DFT results

Crystal	Space group	System	Functional	Remark	Calculated band gap [eV]	experiment
Hf$_{3}$Se$_{2}$	I4/mmm, no. 139	-	HSE03	-	0.00	-
TiTe	Pnma, no. 62	-	r2SCAN+rVV10	-	0.00	-
TaCuGe	Pnma	(001) surface, 14.7 Å film	DFT (r2SCAN)	-	0.00	-
L12 Pt$_{3}$Pb	Pm-3m, no. 221	-	DFT (r2SCAN)	-	0.00	-
TiIr	-	(010)-oriented film, approximately 8 Å in thickness, {110}-oriented in the parent tetragonal frame, nickel in place of the outermost iridium	hybrid DFT (HSE06)	-	0.00	-
Sc$_{2}$Te$_{3}$	P2$_{1}$/m, no. 11	-	hybrid DFT (HSE06)	-	0.94	-
NiS$_{2}$	Pnnm, no. 58	(100) face, 18.1 Å slab	hybrid DFT (HSE06)	-	0.00	bulk NiS2 (pyrite, Pa-3): band gap = 0.3 eV
PrZnSbO	P4/nmm	(101) surface, 3.7 Å film	hybrid DFT (HSE06)	doubtful	1.10	-
Mg$_{3}$Pd$_{3}$Ga$_{2}$	Cmcm, no. 63	(001) face, 13.1 Å slab	hybrid DFT (HSE06)	-	0.00	-
Sr2MnO3Cl	P4/nmm	(100) surface, 5.8 Å film	HISS	-	2.27	-
InSnBr$_{3}$	R-3, no. 148	-	optPBE-vdW	-	1.90	-
PbSnO3	R-3c	(11-20) surface, 11.6 Å film	HISS	-	3.08	bulk PbSnO3 (Fd-3m): band gap = 2.8 eV (powder, UV-vis diffuse reflectance)
GaSF	Pnnm	-	HISS	-	5.24	-
NbRh2Al3	-	(110) film, about 8 Å thick (on the ordered crystal's own axes), with Ag for the outermost Al	hybrid DFT (HSE06)	-	0.00	-
gamma-Sr$_{2}$GeSe$_{4}$	-	-	DFT (r2SCAN)	-	2.17	band gap = 2.0 eV (optical)
PdAg3	P63/mmc	-	optB86b-vdW	-	0.00	-
Ag$_{4}$AlGa$_{3}$Te$_{8}$	P1, no. 1	-	hybrid DFT (HSE06)	-	1.39	-
Ba$_{2}$Se$_{3}$	Cmc2$_{1}$, no. 36	(010) face, 13.2 Å slab	hybrid DFT (HSE06)	-	2.21	-
Ti$_{4}$PdZn	P4/mmm, no. 123	-	hybrid DFT (HSE06)	-	0.00	-
GaAlAsSb	Pmc21	(010) surface, 21.6 Å film	hybrid DFT (HSE06)	-	0.89	-
NaYSSe	R3m, no. 160	-	hybrid DFT (HSE06)	-	2.88	-
CoCrP$_{2}$	P2$_{1}$/m, no. 11	(010) face, 10.7 Å slab	DFT (LDA)	-	0.00	-
α-Cu$_{3}$V$_{2}$O$_{8}$	-	(001) face, 6.1 Å slab	hybrid DFT (HSE06)	-	2.62	bulk Cu3V2O8 (P-1): band gap = 2.18 eV (powder, diffuse reflectance)
Rb$_{2}$OsCl$_{4}$Br$_{2}$	I4/mmm, no. 139	-	DFT (PBEsol)	-	0.00	-
SrAg$_{2}$In$_{5}$	Immm, no. 71	(100) face, 11.0 Å slab	hybrid DFT (HSE06)	-	0.00	-
CaMgF$_{4}$	-	(001)-oriented film, with a thickness of about 8 Å, orientation given in the ordered crystal's own axes	hybrid DFT (HSE06)	-	7.99	-
GaAl2N3	I-4m2	(100) surface, 7.8 Å film	r2SCAN+D3(BJ)	-	2.48	GaAl2N3 (alloy, P63mc): band gap = 4.87 eV (film, optical transmittance and reflectance)
RbScO$_{2}$	I-42d, no. 122	-	hybrid DFT (HSE06)	-	4.99	-
Zr$_{4}$C$_{2}$TeSe	P-6m2, no. 187	-	DFT (r2SCAN)	-	0.00	-
SrCu$_{2}$Al$_{3}$	P6/mmm, no. 191	-	HSEsol	-	0.00	-
In$_{2}$Te	-	(100)-oriented film, ≈9-Å-thick layer	HSEsol	-	0.00	-
SrCu	R-3m, no. 166	(11-20) face, 6.4 Å slab	hybrid DFT (HSE06)	-	0.00	-